Simulation summary

At the r2SCAN+U level, MnHfB2O6 (space group R-3) shows a mass per unit volume of 5.65 g/cm^3 and an E_compound − E_competing phases of -5 meV per atom.
According to DFT (r2SCAN), MoKS2 (space group P-1) (ISPIN = 1) has a mass per unit volume of 4.20 g/cm^3 and a cohesive energy of 4.10 eV/atom.
At the r2SCAN+rVV10 level, Al2Be2Se5 (space group P21) shows a ΔHf of -0.96 eV/atom.
At the DFT (r2SCAN) level, Mn3CrLi2As3 (space group C2/c) shows a magnetic moment per atom of 0.00 Bohr magnetons per atom.
As measured, Li2C2O4 (P21/c) has a formation enthalpy of -1375 kJ/mol, or -1.782 eV/atom (powder, 298.15 K, solution calorimetry). According to DFT (r2SCAN), lithium oxalate (space group P1) has a ΔHf of -1.67 eV/atom.
According to r2SCAN+U, CoRb2F5 (space group P4/mmm) has a calculated band gap of 2.40 eV.
At the DFT (r2SCAN) level, InCoAc6Ge (space group Immm) shows a mass per unit volume of 8.20 g/cm^3, an E_compound − E_competing phases of 56 meV per atom, a cohesive energy of 3.89 eV/atom and an electronic DOS g(EF) of 0.78 per eV per atom.
According to DFT (r2SCAN), Ga5Rh4Ru (space group R-3m) has a ΔHf of -0.68 eV/atom.